{"formula": "zinc gallium telluride (ZnGa2Te4)", "sg": "R-3m", "xc": "HSE06+D3(BJ)", "E_f [eV/atom]": -0.34}
{"formula": "cesium lithium thallium chloride (Cs2LiTlCl6)", "sg": "Fm-3m", "xc": "r2SCAN+D4", "static εr": 12.8}
{"formula": "Sr2CoZnO2Se2", "sg": "P3m1", "xc": "LDA+U", "remark": "not the ground state", "total magnetic moment per atom [μ_B/atom]": 0.38}
{"formula": "strontium titanium zirconium oxide (Sr3Ti2ZrO9)", "sg": "P-3m1", "case": "+2.4% biaxial strain in the (0001) plane, other dimensions held", "xc": "optB88-vdW", "calculated lowest direct band-gap energy E_dir [eV]": 2.210}
{"formula": "Fe-Be compound FeBe3", "sg": "P4/mmm", "xc": "rVV10", "remark": "not the ground state", "E_f [eV/atom]": -0.17}
{"formula": "beryllium silver tin telluride (BeAg2SnTe4)", "sg": "I-42m", "xc": "GGA-PBEsol", "elastic Debye temperature θD [K]": 176.8}
{"formula": "TiWCN", "sg": "Amm2", "xc": "HSE06", "total magnetic moment per atom [μ_B/atom]": 0.22}
{"formula": "barium rhenium hydride (Ba2ReH7)", "sg": "Cm", "xc": "GGA-PBEsol", "E_f [eV/atom]": -0.46}
{"formula": "Mo-Pt compound MoPt", "sg": "Pmma", "case": "+3.6% shear strain between [010] and [001]", "xc": "PET-OMAD-S (machine-learned potential)", "ΔE vs. the undeformed cell [meV atom⁻¹]": 8.569, "shear stress component [GPa]": 5.088}
{"formula": "zirconium tungsten vanadium nitride (ZrWVN2)", "sg": "Cc", "xc": "LAK", "calculated band-gap energy [eV]": 0.00}
{"formula": "KAu2SbSe4", "sg": "I-42m", "case": "on the lattice of KAg2SbSe4", "xc": "PET-OMat-S (machine-learned potential)", "remark": "without LO-TO splitting", "ω_max(Γ) [cm⁻¹]": 191}
{"formula": "kesterite-type Cu2ZnSnS4", "case": "+1.2% biaxial strain in the (001) plane", "xc": "LDA", "atomic volume [A^3/atom]": 19.1, "expt.": "unstrained Cu2ZnSnS4 (I-4): volume 20.02 Å³/atom (293 K, diffraction)"}
{"formula": "Ba-Ga compound BaGa", "sg": "R-3m", "case": "-3% uniaxial strain along [11-20]", "xc": "r2SCAN+D3(BJ)", "calculated band-gap energy [eV]": 0.00}
{"formula": "Ir", "sg": "Cmcm", "xc": "r2SCAN+SOC", "calculated band-gap energy [eV]": 0.00, "expt.": "Ir (Fm-3m): band gap 0 eV (a metal, no gap)"}
{"formula": "rubidium sodium copper oxide (RbNa2CuO2)", "sg": "I4/mmm", "case": "on the lattice of CsNa2CuO2", "xc": "r²SCAN", "average nearest-neighbor distance [Å]": 2.231, "average nearest-neighbor distance at the 22-coordinate Rb site [Å]": 3.469}
{"formula": "OsAsSe", "sg": "P21/c", "xc": "HSE06", "calculated band-gap energy [eV]": 1.69}
{"formula": "AgInSTe", "sg": "I212121", "xc": "r²SCAN", "ρ_calc [g cm⁻³]": 5.483, "average nearest-neighbor distance [Å]": 2.600, "unit-cell parameter a [Å]": 6.080, "b lattice parameter [Å]": 6.330, "lattice parameter c [Å]": 12.04, "average nearest-neighbor distance at the 4-coordinate In site [Å]": 2.649}
{"formula": "La2GaSn2Ge", "sg": "P-6m2", "xc": "MS1", "atomic volume [A^3/atom]": 26.4}
{"formula": "Na2LaScSeS3", "sg": "Pm", "case": "+1% biaxial strain in the (010) plane", "xc": "WC", "atomic volume [A^3/atom]": 23.6}
{"formula": "Ta-Zn compound Ta5Zn", "sg": "P-62m", "xc": "PET-OMAD-S (machine-learned potential)", "atomic volume [A^3/atom]": 17.4}
{"formula": "Ga2GeTe", "sg": "I-42d", "case": "+3% biaxial strain in the (001) plane", "xc": "GGA-PBEsol", "ΔE vs. the undeformed cell [meV atom⁻¹]": 11.37, "mean in-plane stress σ∥ (positive = tensile) [GPa]": 2.189}
{"formula": "LuMgPO", "sg": "R-3m", "xc": "GGA-PBEsol", "elastic Debye temperature θD [K]": 382.2}
{"formula": "Ru-Zn compound RuZn3", "sg": "Pmmm", "xc": "HISS", "calculated band-gap energy [eV]": 0.00}
{"formula": "ordered Ga0.2In0.8As", "sg": "Cm", "xc": "PET-MAD-S 1.6 (machine-learned potential)", "remark": "without LO-TO splitting", "ω_max(Γ) [cm⁻¹]": 236, "expt.": "Ga0.2In0.8As (alloy, F-43m): highest zone-centre phonon 250 cm⁻¹ (far-infrared reflectivity)"}
{"formula": "Hf3ZnCd2Ga6", "sg": "C2/m", "xc": "GGA-PBEsol", "longitudinal acoustic velocity (polycrystalline average) [km/s]": 4.284, "shear sound speed (polycrystalline) [km/s]": 2.379, "elastic Debye temperature θD [K]": 306.5}
{"formula": "hafnium tantalum nickel silicide (HfTaNi4Si4)", "sg": "Cmmm", "case": "at 20 GPa", "xc": "r²SCAN", "maximum first-shell bond length around tantalum [Å]": 2.977, "(V − V0)/V0 [%]": -7.934}
{"formula": "TiSn3S6Te2", "sg": "P3m1", "xc": "r2SCAN+D3(BJ)+SOC", "E_f [eV/atom]": -0.66}
{"formula": "ordered Ge0.5Si0.5C", "sg": "R3m", "xc": "GFN1-xTB (tight binding)", "calculated band-gap energy [eV]": 0.72}
{"formula": "Sc2CuAgSn2S6", "sg": "Cm", "xc": "r2SCAN+rVV10", "average electron effective mass [m_0]": 0.45}
{"formula": "calcium lead telluride (Ca4PbTe5)", "sg": "I4/mmm", "xc": "PET-OMAD-S (machine-learned potential)", "E_f [eV/atom]": -1.39}
{"formula": "Rh-Pt compound RhPt5", "sg": "Cmmm", "case": "-3% biaxial strain in the (010) plane", "xc": "GGA-PBEsol", "atomic volume [A^3/atom]": 14.4}
{"formula": "cesium lithium cadmium oxide (CsLiCdO2)", "sg": "P3m1", "xc": "DD-RSH-CAM", "calculated lowest direct band-gap energy E_dir [eV]": 3.697}